Calculated properties

Task: estimate the r2SCAN+rVV10 result for FeIr2Co [No. 123] (remark: doubtful).
Answer: elastic constant C44 147.2 GPa, highest zone-centre vibration of the computed cell 250.0 cm⁻¹, orbital moment of the most magnetic element 0.068 μB, Poisson's ratio (Hill average) 0.261, longitudinal speed of sound in a polycrystal 4.387 km/s and transverse speed of sound in a polycrystal 2.496 km/s

Q: What does PET-MAD-S 1.6 (machine-learned potential) give for Ti2MoRu4Ag [P4/mmm]?
A: The elastic constant C44 is 79.14 GPa, the highest zone-centre vibration of the computed cell is 331.8 cm⁻¹, the Poisson's ratio (Hill average) is 0.301, the longitudinal speed of sound in a polycrystal is 5.619 km/s, the transverse speed of sound in a polycrystal is 2.999 km/s and the elastic Debye temperature is 407.3 K.

Q: What does PET-MAD-S 1.6 (machine-learned potential) give for BaCa2Zn2Cd2 [R-3m]?
A: The elastic constant C44 is 14.37 GPa, the highest zone-centre vibration of the computed cell is 167.0 cm⁻¹, the Poisson's ratio (Hill average) is 0.320, the longitudinal speed of sound in a polycrystal is 3.148 km/s, the transverse speed of sound in a polycrystal is 1.618 km/s and the elastic Debye temperature is 173.2 K.

Task: estimate the DFT-r2SCAN result for CuAu-ordered CuInSe2.
Answer: elastic constant C44 32.21 GPa, Poisson's ratio (Hill average) 0.333, longitudinal speed of sound in a polycrystal 4.045 km/s, transverse speed of sound in a polycrystal 2.026 km/s and elastic Debye temperature 232.7 K
As measured, CuInSe2 (I-42d) has a Poisson's ratio of 0.35 (polycrystal, 295 K, from pulse-echo speeds of sound), a longitudinal speed of sound of 4.143 km/s (polycrystal, 295 K, ultrasonic pulse-echo) and a Debye temperature of 222 K. As measured, CuInSe2 (diamond-like, I-42d) has a transverse speed of sound of 2.1 km/s (literature experiment).

Q: What does PET-MAD-S 1.6 (machine-learned potential) give for CaSn2Se3 [No. 164]?
A: The elastic constant C44 is 41.66 GPa, the Poisson's ratio (Hill average) is 0.267, the longitudinal speed of sound in a polycrystal is 4.141 km/s, the transverse speed of sound in a polycrystal is 2.335 km/s and the elastic Debye temperature is 256.9 K.

Q: What does DFT-PBEsol give for SiSe2 [No. 122]?
A: The elastic constant C44 is 26.86 GPa, the Poisson's ratio (Hill average) is 0.229, the longitudinal speed of sound in a polycrystal is 3.280 km/s, the transverse speed of sound in a polycrystal is 1.944 km/s and the elastic Debye temperature is 218.2 K.

Q: What does PET-OMat-S (machine-learned potential) give for Au2NiRhO4 [No. 166] (1/1 SL)?
A: The elastic constant C44 is 26.30 GPa, the Poisson's ratio (Hill average) is 0.372, the longitudinal speed of sound in a polycrystal is 4.461 km/s, the transverse speed of sound in a polycrystal is 2.012 km/s and the elastic Debye temperature is 290.9 K.

Q: What does PET-OMat-S (machine-learned potential) give for ordered ZnS0.5Se0.25Te0.25 [No. 115]?
A: The elastic constant C44 is 35.21 GPa, the Poisson's ratio (Hill average) is 0.294, the longitudinal speed of sound in a polycrystal is 4.415 km/s, the transverse speed of sound in a polycrystal is 2.386 km/s and the elastic Debye temperature is 277.8 K.